Task: estimate the DFT (PBEsol) result for tetragonal LaYBi (space group I4/mmm, #139).
Answer: mean atomic volume 29.7 A^3/atom

Task: estimate the DFT (r2SCAN) result for tetragonal MoPbO$_4$ (space group I4$_1$md, #109).
Answer: mean atomic volume 14.4 A^3/atom
As measured, MoPbO4 (I41/a) has a volume of 14.88 Å³/atom (diffraction).

Q: What does r²SCAN+rVV10 give for orthorhombic GaBiO$_4$ (space group Cmmm, #65)?
A: The mean atomic volume is 11.8 A^3/atom.

Task: estimate the hybrid DFT (HSE06) result for CsKLu2P2O (space group I4mm).
Answer: mean atomic volume 26.6 A^3/atom

Q: What does hybrid DFT (HSE06) give for SrCaPtCuAl4 (space group Pm)?
A: The mean atomic volume is 20.9 A^3/atom.

Task: estimate the DFT (PBEsol) result for monoclinic Mg$_3$Se$_2$S (space group Pm, #6).
Answer: mean atomic volume 24.9 A^3/atom

Task: estimate the DFT (PBEsol) result for orthorhombic Hf$_3$ZrTi$_2$Ge$_3$ (space group Amm2, #38).
Answer: mean atomic volume 18.0 A^3/atom

Task: estimate the SevenNet-0 (machine-learned potential) result for orthorhombic In$_3$PAs$_2$ (space group Imm2, #44).
Answer: mean atomic volume 28.3 A^3/atom